Simulation summary

We ran MACE-MPA-0 (machine-learned potential) on zinc aluminate spinel [Fd$\bar{3}$m, no. 227] and found that its V/N is 9.8 Å3/atom. Experiment gives it a volume of 9.44 Å³/atom (diffraction).
When H1 Si1 [P$\bar{3}$m1, no. 164] is calculated with r²SCAN+D3(BJ), the V/N is 15.9 Å3/atom. Measurements on it find a volume of 17.15 Å³/atom (diffraction).
We ran DFT-PBEsol on Ta2NbWO8 [P-1] and found that its V/N is 11.5 Å3/atom.
When Mg6P2SbAs [C2/m] is calculated with DFT-PBEsol, the V/N is 23.4 Å3/atom.
When Cs4 Se1 Te5 [Cm, no. 8] is calculated with DFT-PBE, the V/N is 47.2 Å3/atom.
When scandium tantalate [P$\bar{1}$, no. 2] is calculated with DFT-r2SCAN, the V/N is 11.0 Å3/atom.
We ran DFT-PBE on cobalt [Fd$\bar{3}$m, no. 227] and found that its V/N is 11.5 Å3/atom. In the lab, Co (Fm-3m) shows a volume of 11.17 Å³/atom (diffraction).
We ran DFT-PBEsol on LaTh2Ir3Cd3 [Amm2] and found that its V/N is 21.9 Å3/atom.